| Formula | Space group | System | Functional | Remark | Result | experiment |
|---|---|---|---|---|---|---|
| KO<sub>3</sub>Cl phase II | - | (11-20) facet, 11.4 Å thick | GGA-PBEsol | - | theoretical band gap 5.27 eV | bulk KO3Cl (P21/m): band gap 8.0 eV (reflection and photoemission yield spectra) |
| SnGe3O8 | P2 | - | HSE06@PBE | - | theoretical band gap 3.47 eV | - |
| ordered Ge<sub>0.5</sub>Si<sub>0.5</sub>O<sub>2</sub> | Pmn2<sub>1</sub>, no. 31 | (010) facet, 17.3 Å thick | GGA-PBE | doubtful: it includes the strain energy of another functional's geometry | surface energy 0.59 J/m² | - |
| Cd3MgSe4 | R-3m | - | GGA-PBEsol | - | density of states within about 0.4 eV of the Fermi level 0.252 states/eV per atom | - |
| ThWB<sub>4</sub> | Cmmm, no. 65 | Ta<sub>W</sub>, 1 of 4 replaced | MACE-MPA-0 (machine-learned potential) | - | substitution energy -0.51 eV | - |
| ZrN | P63/mmc | (10-10) surface, 8.2 Å film | GGA-PBEsol | - | work function 3.43 eV | ZrN (Fm-3m): work function 3.9 eV |
| BaSrZrSnO<sub>6</sub> | F-43m, no. 216 | - | GGA-PBE | doubtful: the cell and its end members may not have kept one structure | energy of mixing from Ba2ZrSnO6 and Sr2ZrSnO6 in the Fm-3m structure 3.399 meV/atom | - |
| 3R-tantalum disulfide | - | - | GGA-PBE | - | density of states within about 0.2 eV of the Fermi level 0.727 states/eV per atom; mean Fermi velocity 2.802 10⁵ m/s | - |